Computed values

Compound & Symmetry & Case & experimental value & Method & Result \\
\hline
CsLiMnTe2 & I-4m2, tetragonal & - & - & r²SCAN & maximum on-site magnetic moment 4.35 μB; net magnetization 0.00 T; energy by which FM order is favored over the best competing order -72.2 meV per magnetic atom \\
N3UV & Pnma, orthorhombic & - & - & r²SCAN & total magnetic moment per atom 0.40 μB/atom \\
enargite AsCu3S4 & - & - & volume 18.46 Å³/atom (diffraction) & r²SCAN & atomic volume 18.1 Å^3/atom \\
Mn2NaO6Pr & R32, rhombohedral & - & - & HSE06 & density 5.94 g cm⁻³ \\
TlSbTeSe & R3m & - & - & HSE06 & calculated E_g^dir 0.30 eV \\
bismuth cobaltate & Pnma, orthorhombic & - & - & derived from a Pourbaix diagram (r²SCAN+U, with tabulated energies of ions and oxides) & worst-case Pourbaix instability ΔG_pbx normalised per cobalt atom (pH = 14, E = 0.6 to 1.5 V) 0.72 eV \\
Cu5Ni2O7 & P-1 & - & - & r²SCAN & density 6.67 g cm⁻³; energy of cohesion 4.31 eV per atom \\
RbCd4As3 & R-3m & - & - & HSE06 & calculated E_g^dir 0.06 eV \\
BiRhS & P213 & - & - & HSE06 & calculated band gap 0.95 eV \\
OsSiZr & Ima2, orthorhombic & - & - & r²SCAN & enthalpy of formation -0.91 eV per atom \\
LaScSe3 & Pnma, orthorhombic & gap: HSE06, wavelength: 589, thickness: 500 & - & r²SCAN with independent particles and HSE06's gap & polarization-dependent absorption edge shift 0.14 eV; linear absorption coefficient at a wavelength of 589 nm 0.00 per μm; theoretical maximum solar cell efficiency for a film 500 nm thick 13.6 %; high-frequency dielectric constant ε_∞ in the independent-particle approximation 7.63 \\
B2MgO5Zn & P-1, triclinic & - & - & HSE06 & calculated band gap 6.34 eV \\